According to DFT (r2SCAN), neutral gold on the niobium site (AuNb) in Al1 Au1 Nb1 (space group P-6m2, no. 187) (36-atom cell, from the pure elements) has a formation enthalpy of 0.17 eV.

At the DFT (r2SCAN) level, the (110) surface of Mg3Sc4Cu (space group P4/mmm) (9.2 Å film) shows a work function φ of 3.52 eV.

At the DFT (r2SCAN) level, the (100) surface plane of Ag2 Co2 Cu3 (space group C2/m, no. 12) (8.5 Å film) (remark: doubtful: it includes the strain energy of another functional's geometry) shows a surface energy σ of 1.64 J/m2.

According to PET-OMat-S (machine-learned potential), Ni1 Pt1 Sc2 Zn4 (space group Amm2, no. 38) has a shear modulus (VRH average) of 24.73 GPa, a polycrystalline Young's modulus (Hill) of 68.52 GPa, a highest phonon frequency at q = 0 for the cell used in the calculation of 226.3 cm-1, a Poisson's ratio from the Hill-averaged bulk and shear moduli of 0.385, a v_L (polycrystal) of 4.175 km s⁻¹ and a transverse acoustic velocity v_T in polycrystalline form of 1.803 km s⁻¹.

At the DFT-LDA level, 4H-CdBr₂ shows an average electron effective mass of 0.23 m_0.

At the BEEF-vdW level, the (100) surface of phi-AgIn2 (space group I4/mcm) (6.8 Å film) shows a work function φ of 4.21 eV.

At the AM05 level, the (101) surface of CaZr4Zn5 (space group P4/mmm) (6.6 Å film) (remark: doubtful: it includes the strain energy of another functional's geometry) shows a surface energy σ of 1.99 J/m2.

At the hybrid DFT (HSE06) level, Ge1 N8 Si3 Sn2 (space group Cm, no. 8) shows a calculated largest eigenvalue gap in the neighborhood of the Fermi level of 3.125 eV and a calculated E_LUMO − E_HOMO of 3.125 eV.

According to DFT (PBEsol), Al3 Ga1 Mg2 O8 (space group Cm, no. 8) has a highest phonon frequency at q = 0 for the cell used in the calculation of 741.8 cm-1, a ΔE_mix vs. R3m MgAl₂O₄ and R3m MgGa₂O₄ of 13.81 meV atom⁻¹ and a harmonic average of the effective mass of holes over crystal directions of 2.291 m_0.

According to DFT (PBEsol), Co4 Ni8 Pt1 (space group C2/m, no. 12) has a calculated energy gap of 0.00 eV.

At the HISS level, Co substituting for Al in Ti2AlN (space group P63/mmc) (1 in 8) shows a DOS within ~0.4 eV of E_F of 0.297 states/eV per atom.

At the hybrid DFT (HSE06) level, the (110) surface plane of Ga1 Mg1 Sc1 (space group F-43m, no. 216) (9.0 Å film) shows an E_vac − E_VBM of 4.14 eV.

According to DFT (r2SCAN), a vanadium atom occupying a germanium lattice site (site 2 of 2) in Ge3 N4 (space group P31c, no. 159) (1 in 12) has a total magnetic moment per cell of 1 μ_B and a maximum local spin moment of 0.804 μ_B.

At the PET-MAD-S 1.6 (machine-learned potential) level, ordered Ta₂W₀.₅Mo₀.₅ (space group P4/mmm, no. 123) shows a K_0 of 165 GPa.

At the DFT-LDA level, neutral manganese on the lithium site (MnLi) in As1 Li1 Mn1 (space group P4/nmm, no. 129) (24-atom cell, from the pure elements) (remark: doubtful: it includes the strain energy of another functional's geometry) shows a formation enthalpy of 2.34 eV.

According to DFT (PBEsol), a silicon atom occupying a germanium lattice site (SiGe) (4-fold site) in Ge3 La2 Sn1 Zn4 (space group C222, no. 21) (1 in 9) has a ΔE_sub of 0.24 eV.

According to hybrid DFT (HSE06), the (100) surface plane of B2 Ca1 Co2 N1 (space group I4/mmm, no. 139) (6.9 Å film) has a DOS within ~0.2 eV of E_F of 0.221 states/eV per atom and a maximum local spin moment of 1.734 μ_B.

At the hybrid DFT (HSE06) level, Cd substituting for Mg in MgC2 (space group P42/mnm) (1 in 16) shows a ΔE_sub of 2.01 eV.

According to SevenNet-0 (machine-learned potential), the (11-20) surface plane of Ba1 Ga2 Ni1 (space group R-3m, no. 166) (4.1 Å film) has a surface energy σ of 0.72 J/m2.

According to HISS, the (110) surface plane of Ga2 Pd6 Sc1 (space group C2/m, no. 12) (7.7 Å film) has a calculated energy gap of 0.00 eV.

According to DFT (PBEsol), the (11-20) surface plane of Ba1 Ga2 Pt1 (space group R-3m, no. 166) (8.6 Å film) has a surface energy σ of 0.92 J/m2.

According to MACE-MPA-0+D3(BJ) (machine-learned potential), O3 Sr1 (space group Aea2, no. 41) has a lowest ω_opt(Γ) (< 0 if imaginary) of 82.08 cm-1.

At the r2SCAN+D3(BJ) level, Hf1 S3 (space group P2₁/m, no. 11) shows a unit-cell edge length a of 5.098 Å, a lattice constant b of 3.594 Å and a c lattice constant of 8.971 Å. Experiment gives it a = 5.092, b = 3.595, c = 8.967 Å (diffraction, on the paper's own axes).

At the DFT (PBEsol) level, a tungsten atom occupying a molybdenum lattice site (WMo) in Fe1 Ir6 Mo1 (space group P4/mmm, no. 123) (1 in 4) (remark: not the ground state) shows a DOS within ~0.4 eV of E_F of 0.859 states/eV per atom, a spin polarization near the Fermi level of 0.82 %, a total magnetic moment per cell of 13.47 μ_B and a maximum local spin moment of 2.812 μ_B.